RhTeBr in P3m1; vdW-DF; heat of formation -0.55 eV/atom
Al₂GeTe in I4̄2d, at 4 GPa; PET-OMAD-S (machine-learned potential); bulk modulus 70 GPa
Ru8Al in I4/mmm; r2SCAN; mean atomic volume 13.8 Å^3/atom
KRb₂Ag₃O₆ in C2/m, C2/m order with 33% unlike pairs; HSE06; ρ_calc 5.068 g/cm³; average nearest-neighbor distance 2.231 Å; a-axis length 9.719 Å; unit-cell parameter b 11.99 Å; cell length c 8.189 Å; conventional unit cell angle β 120.1 °
Y2Mo2O7 in Fd-3m, at 10 GPa; PBEsol; mean atomic volume 11.6 Å^3/atom [experimental value: Y2Mo2O7 (Fd-3m) at ambient pressure: volume 12.17 Å³/atom (diffraction)]
Ru₂NiSnSi₂ in P4/mmm; PBEsol; electronic density of states near the Fermi level (within about 0.2 eV) 0.409 states/eV per atom; modulus of rigidity (Hill average) 61.11 GPa; E_VRH 166.6 GPa; elastic stiffness c11 350.9 GPa; elastic stiffness c12 133.4 GPa; elastic stiffness c13 140.7 GPa
Na₂PtC₆N₆ in P3̄1m, +0.5% biaxial strain in the (0001) plane; r2SCAN; me* 3.45 m_e
NbWMo2Rh2 in Imm2; PBEsol; frequency of the lowest Γ-point optical mode (negative values denote imaginary frequencies) -58.99 1/cm
cubic BaSnO₃ in Pm3̄m, at 2 GPa; SCAN; theoretical bandgap 1.63 eV [experimental value: BaSnO3 (Pm-3m) at ambient pressure: band gap 3.0 eV]
SnC in P-4m2; optB86b-vdW; electronic density of states near the Fermi level (within about 0.2 eV) 0.362 states/eV per atom
Cu₄Cl₂IBr in I4̄; GFN1-xTB (tight binding); harmonic average of the effective mass of holes over crystal directions 1.860 m_e; modulus of rigidity (Hill average) 13.78 GPa; E_VRH 38.14 GPa; elastic stiffness c11 64.59 GPa; elastic stiffness c12 48.51 GPa
Bi₂FeAlO₆ in P4/mmm; AM05; electronic density of states near the Fermi level (within about 0.2 eV) 0.407 states/eV per atom; spin polarisation near the Fermi level -79.23 %; maximum atom-resolved spin moment 1.551 μB
V4Mn in I4/m; MACE-MPA-0 (machine-learned potential); elastic stiffness c44 61.15 GPa; Poisson's ratio νH in the Hill approximation 0.335; aggregate compressional wave velocity VP 6.770 km s⁻¹; isotropic aggregate VS 3.371 km s⁻¹; Debye temperature ΘD from the average sound velocity 482.4 K
PtNi₃Ge₂Si₂ in Pm; PBEsol; electronic density of states near the Fermi level (within about 0.2 eV) 0.297 states/eV per atom
Al2B2NAs3 in Amm2; HSE06; heat of formation 0.00 eV/atom
NaScS₂ in P6₃/mmc; PBEsol; modulus of rigidity (Hill average) 31.36 GPa; E_VRH 79.24 GPa; elastic stiffness c11 117.2 GPa; elastic stiffness c12 33.78 GPa; elastic stiffness c13 27.04 GPa